Calculated properties

HSE06 gives lithium titanyl arsenate [Aem2] a computed band gap of 5.31 eV.

HSE06 predicts that Cl₆PdSe₂ [C2/c] has a computed band gap of 2.59 eV.

HSE06 gives AgAlCs₂F₆ [R3̄m] a computed band gap of 5.51 eV.

DD-r2SCANH with spin-orbit coupling predicts that BiO₆PZn₂ [Pnma] has a computed band gap of 5.39 eV.

HSEsol predicts that Cs₂NaSb₇ [P1] has a computed band gap of 1.12 eV.

r2SCAN+rVV10 predicts that Cs₂CuO₂ [Immm] has a computed band gap of 1.05 eV.

HSE06 gives C₂LaNaO₆ [Pmc2₁] a computed band gap of 6.59 eV.

r2SCAN+rVV10 gives BaMgTe₂ [Pnma] a computed band gap of 1.96 eV.

HSE06 gives Au₂Cs₃I [Cmmm] a computed band gap of 2.22 eV.

HSE06 predicts that LiNdO₄Ti [P4/nmm] (remark: 4f levels left out) has a computed band gap of 4.11 eV.

HSE06 gives NaZnSb [P4/nmm] a computed band gap of 0.07 eV.

GW (G0W0@r2SCAN) gives Br₂ClCsSn [Pnma] (start: r²SCAN) a computed band gap of 2.07 eV. When Br2ClCsSn (alloy, Pm-3m) is measured, the band gap is 2.1 eV (diffuse reflectance).